Hf₂TiTe₆ (R3̄, No. 148)
functional: rVV10
density of states within about 0.2 eV of the Fermi level: 0.444 states/eV per atom
shear modulus (Hill average): 18.91 GPa
Young's modulus (Hill average): 46.99 GPa
elastic constant C11: 72.65 GPa
elastic constant C12: 17.01 GPa
elastic constant C13: 15.99 GPa

In₃Pt₂ (C2/m, No. 12)
functional: MACE-MPA-0 (machine-learned potential)
highest zone-centre vibration of the computed cell: 173.6 cm⁻¹

Y₂PtCuAl₄ (Amm2, No. 38), lattice parameters set to Sc₂PtCuAl₄ values
functional: HSE06
theoretical band gap: 0.00 eV

Ra₂AuInO₄ (P4/mmm, No. 123)
functional: r2SCAN+D3(BJ)
volume: 18.9 Å³ per atom

Zn₂WMoN₄ (P6̄m2, No. 187)
functional: r2SCAN-L
hole mass (harmonic mean over directions): 0.779 m_e

In₆GaAs₃Sb₄ (Cm, No. 8), under an applied pressure of 4 GPa
functional: SOGGA
lowest optical phonon at the zone centre (negative if imaginary): 19.46 cm⁻¹

PdAu₂Zn₂ (R3̄m, No. 166), biaxial ε∥ = -1.5%, (0001) plane
functional: MACE-MPA-0 (machine-learned potential)
energy relative to the unstrained cell: 4.379 meV/atom
mean in-plane stress, positive in tension: -2.895 GPa

Ag2CuRu (I-4m2)
functional: rSCAN
density of states within about 0.2 eV of the Fermi level: 0.679 states/eV per atom
mean Fermi velocity: 3.380 10⁵ m/s
spin polarisation near the Fermi level: -59.87 %
largest spin moment on one atom: 1.772 μB

cubic antiperovskite Mg₃NSb
functional: HSE06
theoretical smallest direct gap: 1.567 eV
experiment: Mg3NSb (Pm-3m): smallest direct gap = 1.3 eV (film, 295 K, optical absorption onset)

BiSb₃O₈ (C2, No. 5), biaxial ε∥ = +1%, (001) plane
functional: r2SCAN
static dielectric constant: 21.0

half-Heusler HfPtGe, +3.6% strain applied along the [001] axis
functional: rSCAN
volume: 19.4 Å³ per atom

SrPtO₃ (Imma, No. 74)
functional: PBEsol
remark: doubtful: the gap is so narrow that the bands may be inverted
mean electron effective mass: 2.16 electron masses

HgZn₂Te₃ (P3m1, No. 156)
functional: PBEsol
remark: doubtful: the gap is so narrow that the bands may be inverted
hole mass (harmonic mean over directions): 0.070 m_e

CuS (P4₂/mmc, No. 131)
functional: PBEsol+DMFT
largest lasting moment of a d shell in the paramagnet: 0.013 μB
largest instantaneous moment of a d shell: 0.384 μB
mass enhancement of the quasiparticles: 1.005

Sn₂SSeTe₂ (P3m1, No. 156)
functional: vdW-DF-cx
remark: without LO-TO splitting
highest zone-center phonon frequency: 247 cm⁻¹

CaAgSeCl (R3̄m, No. 166), biaxial ε∥ = -1.5%, (0001) plane
functional: HSE06+D3
lowest optical phonon at the zone centre (negative if imaginary): 48.61 cm⁻¹

V₂Zn₅Fe (C222, No. 21)
functional: PBEsol+DMFT
theoretical band gap: 0.00 eV

Li₂BaHfO₄ (I4̄2m, No. 121)
functional: HSE06
theoretical band gap: 5.53 eV

Pd₂In₃ (P3̄m1, No. 164), +2.4% strain applied along the [0001] axis
functional: optB88-vdW
volume: 20.8 Å³ per atom

AlNbO₄ (I4₁md, No. 109)
functional: MACE-MPA-0 (machine-learned potential)
elastic constant C44: 104.0 GPa
Poisson's ratio (Hill average): 0.285
longitudinal speed of sound in a polycrystal: 8.272 km/s
transverse speed of sound in a polycrystal: 4.537 km/s
elastic Debye temperature: 683.0 K

Cs₃Cu₃As₂ (R3̄m, No. 166)
functional: PBEsol+D3
volume: 28.2 Å³ per atom

RhPd (I4₁/amd, No. 141)
functional: HISS
volume: 14.0 Å³ per atom

As₄S₃O (P1, No. 1), biaxial ε∥ = -1.5%, (001) plane
functional: HSE06+D3(BJ)
volume: 20.4 Å³ per atom

WC-type RuB
functional: r2SCAN
remark: without LO-TO splitting
highest zone-center phonon frequency: 542 cm⁻¹